Al2 N1 P1 [R3m]
functional: GGA-PBEsol
average volume per atom: 14.9 Å^3/atom

As1 Hg1 In1 S3 [Cc], biaxially strained by +0.75% in the (001) plane
functional: GGA-PBE
longest As bond length in the first coordination shell: 2.357 Å
out-of-plane strain ε_⊥ for the (001) orientation: -1.137 %

Mo1 N2 Zr1 [P-3m1]
functional: GGA-PBE
average volume per atom: 11.2 Å^3/atom

Cr1 Li3 O6 V2 [C2/m]
functional: PBE+U
average volume per atom: 9.3 Å^3/atom

Al1 In1 Se1 Te1 [P3m1], biaxially strained by +0.8% in the (0001) plane
functional: rev-vdW-DF2
average volume per atom: 30.8 Å^3/atom

NiAs-type MnSe [P63/mmc], biaxially strained by +1% in the (0001) plane
functional: GGA-PBE
average volume per atom: 19.3 Å^3/atom
experiment: unstrained MnSe (P63mc): volume 24.70 Å³/atom (diffraction)

Ir [Fd-3m]
functional: GFN1-xTB (tight binding)
average volume per atom: 16.3 Å^3/atom
experiment: Ir (Fm-3m): volume 14.15 Å³/atom (diffraction)

Ir1 Li2 Zn1 [F-43m]
functional: PET-OMAD-S (machine-learned potential)
bulk modulus K: 97 GPa

Ag1 Co1 Cu2 [P4/mmm], under 5 GPa pressure
functional: EAM (force field)
average volume per atom: 12.9 Å^3/atom

CsPbCl2Br [P4/mmm]
functional: GGA-PBE
hole effective mass (harmonic mean over directions): 0.193 m_0
VRH shear modulus G: 9.17 GPa
Young's modulus (Voigt–Reuss–Hill average): 23.94 GPa
stiffness matrix element C11: 48.71 GPa
stiffness matrix element C12: 8.12 GPa

cubic perovskite CaVO3, under 12 GPa pressure
functional: GGA-PBE
remark: doubtful
largest on-site spin moment: 0.297 μB

TiCu [R-3m]
functional: EAM (force field)
remark: doubtful: it relaxed to a cell whose proportions differ from the given one's by over 8%; without LO-TO splitting
highest-frequency Γ mode without LO–TO splitting: 284 cm^-1

ordered WSe1.75Te0.25 [Pm], biaxially strained by -0.8% in the (001) plane
functional: PBE+D3(BJ)
E(ε) − E(0): 1.902 meV atom⁻¹
average in-plane stress (tensile positive): -1.820 GPa

Ga4Se3S [P3m1]
functional: HSE06@PBE
computed electronic band gap: 1.68 eV

C1 Hf2 Si1 [Pmmn]
functional: r2SCAN meta-GGA
longest Hf bond length in the first coordination shell: 2.270 Å

S5 Se1 Sn3, atomically thin sheet
functional: MS2
remark: doubtful
ionization potential (IP): 6.76 eV